DFT results

In experiments on unstrained SiC (4-layer polytype, P63mc), the electron mobility is 900 cm²/(V s) (300 K, handbook's upper value for pure samples).
Q: What does PBEsol on HSE06 bands with spin–orbit coupling give for 2H-SiC (under biaxial strain of -1.5% in the (0001) plane) (remark: doubtful)?
A: The electron mobility at 300 K averaged over directions in the strained plane is 1370 cm²/Vs.